Compound & Symmetry & Case & Theory & Computed electronic band gap [eV] & measured \\
\hline
thiogallate-type CdAl$_2$Se$_4$ & - & +0.8% (001) biaxial strain & HSE06@PBE & 2.91 & unstrained CdAl2Se4 (I-4): band gap 3.08 eV (13 K, optical energy gap) \\
Cu2 U1 & Cmcm, No. 63 & - & PBEsol+SOC & 0.00 & - \\
Ni3 Zn1 & I4/mmm, No. 139 & at the lattice parameters of NbNi$_3$ & PBEsol+DMFT & 0.00 & - \\
LiLaS2 & R-3m & - & sX-LDA & 2.28 & - \\